Simulation summary

Q: What does r²SCAN give for a phosphorus-for-carbon substitution (P_C) in Sc8C3Se3O (R-3m) (1 in 6)?
A: The length of lattice vector a is 6.979 Å, the lattice parameter c is 18.18 Å, the average bond length at the dopant site (6 nearest neighbors) is 2.489 Å and the change in average atomic volume is 2.981 %.

Q: What does GGA-PBEsol give for SmCu2Si2 (C2/m)?
A: The length of lattice vector a is 5.676 Å, the unit cell dimension b is 9.806 Å and the lattice parameter c is 4.015 Å.

Q: What does r²SCAN give for VIrO5 (C2/c)?
A: The length of lattice vector a is 7.634 Å, the unit cell dimension b is 7.623 Å and the lattice parameter c is 7.208 Å.

Task: estimate the r²SCAN result for an antimony-for-phosphorus substitution (Sb_P) (4-fold site) in Sr2MnPt7P3 (F222) (1 in 6).
Answer: length of lattice vector a 5.799 Å, unit cell dimension b 5.816 Å, lattice parameter c 27.92 Å, average bond length at the dopant site (4 nearest neighbors) 2.621 Å and change in average atomic volume 3.792 %

Q: What does r²SCAN give for In3GaAl4As8 (Cm)?
A: The length of lattice vector a is 27.03 Å, the unit cell dimension b is 4.121 Å and the lattice parameter c is 7.154 Å.

Q: What does r²SCAN give for a nitrogen-for-oxygen substitution (N_O) (site 2 of 2) in LiC2HO2 (P-1) (1 in 16)?
A: The length of lattice vector a is 3.342 Å, the unit cell dimension b is 4.968 Å, the lattice parameter c is 7.459 Å, the mean dopant–nearest-neighbour distance is 1.301 Å and the change in average atomic volume is 1.288 %.

Q: What does r²SCAN give for Ga3AlP2Sb2 (P3m1)?
A: The length of lattice vector a is 4.091 Å, the lattice parameter c is 13.55 Å, the density is 4.580 g/cc, the mean nearest-neighbour distance is 2.449 Å and the shortest interatomic distance is 2.369 Å.

Task: estimate the r²SCAN result for a lanthanum-for-strontium substitution (La_Sr) in Sr2OsH6 (Fm-3m) (1 in 8).
Answer: length of lattice vector a 7.608 Å, average bond length at the dopant site (12 nearest neighbors) 2.656 Å and change in average atomic volume -0.327 %

Q: What does r²SCAN give for a nickel-for-gold substitution (Ni_Au) (4-fold site) in InAu7Ge2 (I4/mmm) (14.3% Ni)?
A: The length of lattice vector a is 4.293 Å, the average bond length at the dopant site (4 nearest neighbors) is 2.501 Å and the change in average atomic volume is -5.112 %.

Task: estimate the GGA-PBEsol result for Cd5Hg3S4Se4 (R3m).
Answer: length of lattice vector a 4.220 Å and lattice parameter c 82.85 Å

Q: What does r²SCAN give for a substitutional lutetium dopant (Lu_W) (12-fold site) in W (Pm-3n) (1 in 32)?
A: The length of lattice vector a is 5.074 Å, the average bond length at the dopant site (12 nearest neighbors) is 2.901 Å and the change in average atomic volume is 1.282 %.

Task: estimate the GGA-PBEsol result for In2S3 (P-1).
Answer: length of lattice vector a 3.893 Å, unit cell dimension b 6.380 Å and lattice parameter c 9.435 Å

Q: What does HSE give for CaWO4 (P2/c)?
A: The length of lattice vector a is 5.162 Å, the unit cell dimension b is 5.856 Å, the lattice parameter c is 5.143 Å, the density is 6.158 g/cc, the mean nearest-neighbour distance is 1.902 Å and the conventional-cell β is 92.89 °.
As measured, CaWO4 (scheelite, I41/a) has a density of 6.1 g/cm³ (synthetic).

Q: What does r²SCAN give for NbMo (Pm-3m)?
A: The length of lattice vector a is 3.219 Å, the density is 9.398 g/cc, the mean nearest-neighbour distance is 2.788 Å and the shortest interatomic distance is 2.788 Å.

Task: estimate the r²SCAN result for Pd substituting for Co in Fe2Co (P-6m2) (1 in 18).
Answer: length of lattice vector a 2.507 Å, lattice parameter c 12.93 Å, average bond length at the dopant site (12 nearest neighbors) 2.612 Å and change in average atomic volume 18.70 %

Q: What does GGA-PBEsol give for a lithium-for-nickel substitution (Li_Ni) (next to 6 Fe, 2 Mn, 3 Ni and 1 Pt) in MnFe2PtNi2 (Pm) (8.33% Li)?
A: The length of lattice vector a is 4.417 Å, the unit cell dimension b is 2.620 Å, the lattice parameter c is 6.232 Å, the average bond length at the dopant site (12 nearest neighbors) is 2.579 Å and the change in average atomic volume is -0.006 %.

Q: What does GGA-PBEsol give for TmSb (Fm-3m)?
A: The length of lattice vector a is 6.122 Å, the density is 8.417 g/cc, the mean nearest-neighbour distance is 3.061 Å and the shortest interatomic distance is 3.061 Å.
Measurements on it find a = 6.19 Å (diffraction).

Task: estimate the GGA-PBEsol result for a cadmium-for-gallium substitution (Cd_Ga) in a sheet of BiSb2GaSe6 (1 in 4).
Answer: length of lattice vector a 3.998 Å, unit cell dimension b 6.867 Å, vertical distance between the top and bottom atoms 6.954 Å, average bond length at the dopant site (4 nearest neighbors) 2.764 Å and relative variation of the area per atom 0.864 %

Task: estimate the r²SCAN result for TaSi2C3 (Cm).
Answer: length of lattice vector a 12.03 Å, unit cell dimension b 3.175 Å and lattice parameter c 7.671 Å

Task: estimate the r²SCAN result for a carbon-for-nitrogen substitution (C_N) in ScHfN2 (P63/mmc) (1 in 16).
Answer: length of lattice vector a 3.180 Å, lattice parameter c 10.62 Å, average bond length at the dopant site (6 nearest neighbors) 2.259 Å and change in average atomic volume 0.599 %

Task: estimate the HSE result for a germanium-for-antimony substitution (Ge_Sb) (8-fold site) in Cs6AlSb3 (P21/m) (1 in 12).
Answer: length of lattice vector a 11.07 Å, unit cell dimension b 6.569 Å, lattice parameter c 12.82 Å, mean dopant–nearest-neighbour distance 2.465 Å and change in average atomic volume -0.205 %

Task: estimate the GGA-PBEsol result for a lithium-for-chromium substitution (Li_Cr) in Fr2CrSe2 (Ibam) (1 in 6).
Answer: length of lattice vector a 7.465 Å, unit cell dimension b 14.49 Å, lattice parameter c 6.710 Å, average bond length at the dopant site (4 nearest neighbors) 2.627 Å and change in average atomic volume -0.162 %

Task: estimate the r²SCAN result for Hg substituting for In (site 3 of 4) in In2AlPSb2 (P3m1) (1 in 16).
Answer: length of lattice vector a 4.367 Å, lattice parameter c 21.70 Å, average bond length at the dopant site (4 nearest neighbors) 2.763 Å and change in average atomic volume -0.455 %

Task: estimate the r²SCAN result for Ta2Mo3 (R-3m).
Answer: length of lattice vector a 4.512 Å and lattice parameter c 14.02 Å

Task: estimate the r²SCAN result for Pd substituting for Ag in AuAgF6 (P312) (1 in 6).
Answer: length of lattice vector a 5.107 Å, lattice parameter c 5.166 Å, average bond length at the dopant site (6 nearest neighbors) 1.940 Å and change in average atomic volume -1.568 %

Task: estimate the r²SCAN result for Ti2TaMoCo8 (Pmm2) (remark: doubtful).
Answer: length of lattice vector a 4.734 Å, unit cell dimension b 4.748 Å and lattice parameter c 6.691 Å

Q: What does r²SCAN give for Pd2Sn (P-62m)?
A: The length of lattice vector a is 7.402 Å and the lattice parameter c is 3.222 Å.

Task: estimate the r²SCAN result for an antimony-for-selenium substitution (Sb_Se) in AgCd2GaSe4 (I-42m) (1 in 16).
Answer: length of lattice vector a 6.110 Å, lattice parameter c 11.65 Å, average bond length at the dopant site (4 nearest neighbors) 2.713 Å and change in average atomic volume 1.262 %

Q: What does r²SCAN give for TiRh4Al5 (P4/mmm)?
A: The length of lattice vector a is 2.957 Å and the lattice parameter c is 15.78 Å.

Task: estimate the r²SCAN result for Hf3Fe2In3 (P31m).
Answer: length of lattice vector a 7.252 Å and lattice parameter c 3.232 Å

Task: estimate the HSE result for BaSrSe2O6 (R-3).
Answer: length of lattice vector a 5.858 Å and lattice parameter c 18.31 Å

Q: What does GGA-PBEsol give for Sr2VNbO6 (C2/m)?
A: The length of lattice vector a is 9.599 Å, the unit cell dimension b is 5.541 Å and the lattice parameter c is 5.542 Å.